Computed values

CdGeP₂ chalcopyrite, (110) surface, 8.1 Å film; WC; calculated smallest direct gap 1.019 eV; vs expt.: bulk CdGeP2 (I-42d): band gap = 1.8 eV (0 K)
trigonal In₂NAs (space group P3m1, No. 156), (11-20) surface, 3.9 Å film; DFT (PBEsol); calculated smallest direct gap 1.406 eV
trigonal Mg₃HgSTe₃ (space group P3m1, No. 156), (11-20) surface, 4.5 Å film; PW91; calculated smallest direct gap 2.758 eV
anatase HfO₂ (space group I4₁/amd, No. 141); HSE06@PBE; calculated smallest direct gap 6.510 eV; vs expt.: HfO2 (phase not stated): smallest direct gap = 5.9 eV
TiSi3C4 (space group P3m1); hybrid DFT (HSE06); calculated smallest direct gap 1.949 eV
fluorite-type SrF₂, (311) surface, 10.6 Å film; HSE06@PBE; calculated smallest direct gap 7.406 eV
trigonal ordered AlP₀.₅As₀.₅ (space group P3m1, No. 156), (11-20) surface, 4.0 Å film; HSE06@PBE; calculated smallest direct gap 3.025 eV
rhombohedral In₂S₃ (space group R-3c, No. 167), (0001) surface, 5.9 Å film; HSE06+D3(BJ); calculated smallest direct gap 2.377 eV; vs expt.: bulk In2S3 (β, I41/amd): smallest direct gap = 2.03 eV (300 K, optical)
monoclinic ordered Al₀.₇₅In₀.₂₅N (space group Cm, No. 8), (010) surface, 4.8 Å film; hybrid DFT (HSE06); calculated smallest direct gap 2.216 eV
tetragonal Al₂GaAs₃ (space group I-4m2, No. 119); TPSS; calculated smallest direct gap 1.423 eV
θ-Al₂O₃ (space group C2/m, No. 12), (100) surface, 5.8 Å film; PBE+D3(BJ); calculated smallest direct gap 4.253 eV; vs expt.: bulk Al2O3 (α (sapphire), R-3c): band gap = 8.8 eV
α-CuGaO₂; B3LYP+D3(BJ); calculated smallest direct gap 4.138 eV; vs expt.: CuGaO2 (Pna21): band gap = 1.47 eV (powder, diffuse reflectance absorption edge)
tetragonal ordered Mg₀.₅Zn₀.₅O (space group P4/mmm, No. 123), (110) surface, 6.4 Å film; HSE06@PBE; calculated smallest direct gap 4.226 eV; vs expt.: Mg0.5Zn0.5O (alloy, P63mc): band gap = 4.5 eV (film)
In2Si2O7 (space group C2/m), (110) surface, 5.2 Å film; PBE+D3(BJ); calculated smallest direct gap 2.153 eV
beta-Ga2O3 (space group C2/m), (100) surface, 17.9 Å film; HSE06@PBE; calculated smallest direct gap 3.947 eV; vs expt.: bulk Ga2O3 (β, C2/m): smallest direct gap = 4.9 eV (ARPES)
rhombohedral Zn₂NCl (space group R3m, No. 160), nanosheet, 1 layer; optB88-vdW; calculated smallest direct gap 0.505 eV; vs expt.: bulk Zn2NCl (Pna21): band gap = 3.21 eV
trigonal CdHgSTe (space group P3m1, No. 156), (11-20) surface, 8.7 Å film; hybrid DFT (HSE06); calculated smallest direct gap 1.918 eV
rock-salt LiCl, (001) surface, 7.7 Å film; DFT (LDA); calculated smallest direct gap 5.907 eV; vs expt.: bulk LiCl (rock salt, Fm-3m): band gap = 9.4 eV (mostly low-temperature values)
orthorhombic Cd₃S₂Se (space group Imm2, No. 44); DFT (r2SCAN); calculated smallest direct gap 1.293 eV
rhombohedral CdI₂ (space group R-3m, No. 166); PBE+D3(BJ); calculated smallest direct gap 2.402 eV; vs expt.: CdI2 (P63mc): smallest direct gap = 3.8 eV (at an unstated temperature, by optical reflectivity, on a single crystal)
β-ZrI₂, nanosheet, 1 layer; HSE06@PBE; calculated smallest direct gap 0.891 eV; vs expt.: bulk ZrI2 (β (WTe2 type), Pmn21): band gap = 0.1 eV (approximate, electrical)
orthorhombic PbSnS₂ (space group Pmc2₁, No. 26); HSE06@PBE; calculated smallest direct gap 1.657 eV
marcasite-type OsP₂ (space group Pnnm, No. 58), (010) surface, 14.7 Å film; hybrid DFT (HSE06); calculated smallest direct gap 1.322 eV
monoclinic SiO₂ (space group P2₁, No. 4), (100) surface, 8.7 Å film; HSE06@PBE; calculated smallest direct gap 7.178 eV; vs expt.: bulk SiO2 (P42/mnm): optical gap = 8.75 eV (single crystal, 290 K, optical absorption threshold)
hexagonal Li₃Bi (space group P6₃/mmc, No. 194); hybrid DFT (HSE06); calculated smallest direct gap 1.450 eV
3R-WS₂, nanosheet, 3 layers; DFT (LDA); calculated smallest direct gap 1.741 eV; vs expt.: bulk WS2 (3R, R3m): smallest direct gap = 2.06 eV (77 K, A exciton transition energy, exciton binding not added)
GeSiO4 (space group Cmmm), (100) surface, 9.1 Å film; HSE06@PBE; calculated smallest direct gap 4.591 eV
orthorhombic ordered Hf₀.₅Zr₀.₅O₂ (space group Cmmm, No. 65); HSE06@PBE; calculated smallest direct gap 5.545 eV
α-LiAlO₂, (11-20) surface, 4.2 Å film; DFT (PBEsol); calculated smallest direct gap 2.507 eV
orthorhombic ordered Si₀.₅Sn₀.₅ (space group Imm2, No. 44), (010) surface, 11.1 Å film, hydrogen-capped; hybrid DFT (HSE06); calculated smallest direct gap 1.366 eV
rhombohedral Sc₂SeTe₂ (space group R3m, No. 160), nanosheet, 1 layer; PBE+D3(BJ); calculated smallest direct gap 1.063 eV
diamond-cubic Ge (space group Fd-3m, No. 227), (111) surface, 10.0 Å film, hydrogen-capped; DFT (r2SCAN); calculated smallest direct gap 0.608 eV